monoclinic Zn4Ba3Ge2 (C2/m, #12)
functional: PBEsol
volume: 26.7 A^3/atom

tetragonal NiPt2Fe3 (P4/mmm, #123)
functional: EAM (force field)
volume: 12.2 A^3/atom

Ni2Ge3O8 (C2/m)
functional: CHGNet 0.3.0 (machine-learned potential)
volume: 10.7 A^3/atom

rhombohedral AuSb (R-3m, #166)
functional: PBEsol
volume: 23.0 A^3/atom

VNi6Ge6 (P6/mmm)
functional: PBEsol
volume: 12.7 A^3/atom

orthorhombic WYB4 (Pbam, #55)
functional: MACE-MPA-0 (machine-learned potential)
volume: 10.6 A^3/atom

monoclinic HgSn3Zn2Mg2Te8 (C2, #5)
functional: PET-OMAD-S (machine-learned potential)
volume: 36.0 A^3/atom

B2 TiRu (Pm-3m)
functional: PET-OMAD-S (machine-learned potential)
volume: 14.1 A^3/atom
expt.: volume 14.47 Å³/atom (diffraction)

rhombohedral Ni2InTiO6 (R3, #146)
functional: r²SCAN
volume: 10.4 A^3/atom

monoclinic BiAuPtBaSb (P2_1/m, #11)
functional: PBEsol
volume: 25.7 A^3/atom

tetragonal Ru2CrV (P4/mmm, #123)
functional: SevenNet-l3i5 (machine-learned potential)
volume: 13.5 A^3/atom

monoclinic Sc2GeO5 (C2/c, #15)
functional: PBEsol
volume: 12.6 A^3/atom
expt.: volume 12.69 Å³/atom (diffraction)

monoclinic GaSe (gallium selenide) (Cm, #8)
functional: PET-MAD-S 1.6+D3(BJ) (machine-learned potential)
volume: 24.4 A^3/atom
expt.: GaSe (P63/mmc): volume 24.24 Å³/atom (diffraction)

hexagonal Ni3Co3Fe (P6_3/m, #176)
functional: EAM (force field)
volume: 11.1 A^3/atom

monoclinic ordered In0.5Ga0.5AlS2Se (Cm, #8)
functional: rev-vdW-DF2
volume: 22.4 A^3/atom

monoclinic cobalt diantimonide (P2_1/c, #14)
functional: PBEsol
volume: 19.6 A^3/atom